{"compound": "trigonal InAg2Au", "space_group": "P3m1", "method": "r2SCAN", "phonon-limited resistivity at 300 K [μΩ cm]": 8.2}
{"compound": "rutile-type IrO2", "system": "-2.25% biaxial strain parallel to (100), zero out-of-plane strain", "method": "PBEsol", "phonon-limited resistivity at 300 K [μΩ cm]": 7.4, "experiment": "unstrained IrO2 (rutile, P42/mnm): resistivity = 49 μΩ cm (300 K)"}
{"compound": "AlB2-type YB2", "method": "r2SCAN", "phonon-limited resistivity at 300 K [μΩ cm]": 14.7, "experiment": "resistivity = 39 μΩ cm (298 K)"}
{"compound": "hexagonal ordered Mo0.5W0.5C", "space_group": "P-6m2", "method": "PBEsol", "phonon-limited resistivity at 300 K [μΩ cm]": 9.6}
{"compound": "fcc Ir", "method": "r2SCAN", "phonon-limited resistivity at 300 K [μΩ cm]": 4.7, "experiment": "resistivity = 5.3 μΩ cm (fcc, 273 K)"}
{"compound": "AgCuSn2", "space_group": "P-3m1", "method": "PBEsol", "phonon-limited resistivity at 300 K [μΩ cm]": 8.0}
{"compound": "stumpflite (PtSb)", "method": "r2SCAN", "phonon-limited resistivity at 300 K [μΩ cm]": 18.4}
{"compound": "ScAuGe", "space_group": "P63mc", "system": "at 2.5 GPa", "method": "PBEsol", "remark": "doubtful", "phonon-limited resistivity at 300 K [μΩ cm]": 51.7, "experiment": "ScAuGe (P63mc) at ambient pressure: resistivity = 60 μΩ cm (polycrystal, 300 K)"}